- thortveitite-type In2Ge2O7 (C2/m), (110) surface, 5.3 Å film: DFT (PBE) ionization potential (IP) 7.40 eV
- GaAlO3 (R-3), neutral aluminum-site vacancy (V_Al), 40-atom cell, from the pure elements: MACE-MPA-0 (machine-learned potential) defect formation enthalpy ΔHf 12.04 eV
- rocksalt zinc oxide(110) (Fm-3m), 10.7 Å film: BLYP+D3 E_surf 2.07 J/m^2
- Cu2Sb-type manganese aluminum germanide(100), 9.6 Å film: DFT (PBEsol) workfunction 4.63 eV
- CaGa2Sb2(11-20) (R-3m), 6.5 Å film: DFT (PBE) workfunction 4.05 eV
- BaCoNiAs2(100) (I-4m2), 8.1 Å film: DFT (PBE) workfunction 3.54 eV
- TaNbO5(010) (P21/m), 5.7 Å film: HSE06@PBE conduction band minimum below the vacuum level 3.16 eV
- AgAl3 (P4/mmm), under -1% of biaxial strain in the (001) plane: DFT (PBE) lattice constant a 2.860 Å, lattice parameter c 8.067 Å
- ordered Ge0.5Si0.5O2(110) (C2221), 5.1 Å film: HSE06@PBE conduction band minimum below the vacuum level 3.70 eV
- MoGe2 (Pnma), (001) surface, 8.5 Å film: DFT (PBE) D(E) averaged from about 0.2 eV below to about 0.2 eV above EF 0.528 states/eV per atom
- Tl2PbSnTe4(100) (C2/m), 7.4 Å film: DFT-LDA workfunction 4.59 eV
- IrPtSi2 (Cm), neutral iridium-site vacancy (V_Ir) (site 3 of 3), 32-atom cell, from the pure elements: PET-MAD-S 1.6 (machine-learned potential) defect formation enthalpy ΔHf 2.54 eV
- CrCoCu (Imm2), (100) surface, 5.0 Å film: MACE-MPA-0 (machine-learned potential) E_surf 2.07 J/m^2
- In2AlP3 (Cc), (010) surface, 18.2 Å film: HSE06@PBE calculated energy gap 1.83 eV
- In (indium), thin (111)-oriented layer, about 8 Å thick: LDA+SOC (remark: doubtful) D(E) averaged from about 0.2 eV below to about 0.2 eV above EF 0.478 states/eV per atom
- Mg2ZnO3 (P-1): DFT (PBEsol) lattice constant a 2.995 Å, lattice parameter b 5.181 Å, lattice parameter c 7.911 Å
- pyrite-type platinum dibismuthide(001) (Pa-3), 10.1 Å film: r2SCAN meta-GGA D(E) averaged from about 0.2 eV below to about 0.2 eV above EF 0.404 states/eV per atom
- ZnTiAs2S8 (C2), phosphorus on the sulfur site (P_S) (site 1 of 4), 12.5% P: r2SCAN+D3(BJ) calculated largest eigenvalue gap in the neighborhood of the Fermi level 0.240 eV, calculated energy separation between the highest filled and lowest empty states 0.000 eV
- β-Sn (I41/amd): MACE-MPA-0 (machine-learned potential) mean atomic volume 28.4 Å^3/atom; vs measured: volume 27.06 Å³/atom (298 K, diffraction)
- GeSn2N4(010) (P21/m), 6.6 Å film: DFT (PBEsol) E_surf 1.64 J/m^2
- YScN2(110) (P4/mmm), 9.5 Å film: DFT (PBEsol) (remark: doubtful: it includes the strain energy of another functional's geometry) E_surf 1.06 J/m^2
- Mg2Sc (P63/mmc), neutral scandium-site vacancy (V_Sc), 24-atom cell: optB88-vdW D(E) averaged from about 0.4 eV below to about 0.4 eV above EF 1.069 states/eV per atom
- CoPt2Ni (Pmmm): DFT (PBE) lowest optical-branch frequency at the BZ center (negative for an imaginary mode) 81.34 cm^-1
- PtPdCd2 (C2/m): DFT (PBE) lattice constant a 9.074 Å, lattice parameter b 3.018 Å, lattice parameter c 5.284 Å
- LuOF (lutetium oxyfluoride) (R-3m), (0001) surface plane, 6.2 Å film: LAK (remark: doubtful: it includes the strain energy of another functional's geometry) E_surf 1.15 J/m^2
- Hf2Zr2CN3 (R3m), oxygen on the nitrogen site (O_N) (next to 3 Hf and 3 Zr), 1 in 12: SCAN (remark: doubtful: it includes the strain energy of another functional's geometry) ΔE_sub -1.28 eV
- Sc2In2GaN5 (R3m), S substituting for N (next to 3 In and 3 Sc), 1 in 20: r2SCAN meta-GGA ΔE_sub 1.85 eV
- MgCd2ZnO4 (P3m1): MACE-MPA-0 (machine-learned potential) lowest optical-branch frequency at the BZ center (negative for an imaginary mode) 38.25 cm^-1
- ordered Sn0.5Ge0.5N (Ima2): DFT (PBEsol) lattice constant a 5.632 Å, lattice parameter b 7.698 Å, lattice parameter c 5.098 Å, calculated density 6.591 g/cm³, average nearest-neighbor distance ⟨dNN⟩ 1.961 Å, shortest interatomic contact 1.843 Å
- L21 Co2FeSi, gallium on the silicon site (Ga_Si), 1 in 8: DFT (PBE) (remark: doubtful) D(E) averaged from about 0.4 eV below to about 0.4 eV above EF 0.663 states/eV per atom, spin polarisation of the electronic states near the Fermi level -40.23 %
- Cd3Zn3S5Se (P3m1), neutral sulfur-site vacancy (V_S) (site 3 of 5), 36-atom cell, from the pure elements: MACE-MPA-0 (machine-learned potential) defect formation enthalpy ΔHf 3.05 eV
- Ge2BiSbSe5 (Cm): DFT-LDA (remark: doubtful: it includes the strain energy of another functional's geometry) heat of formation -0.23 eV atom⁻¹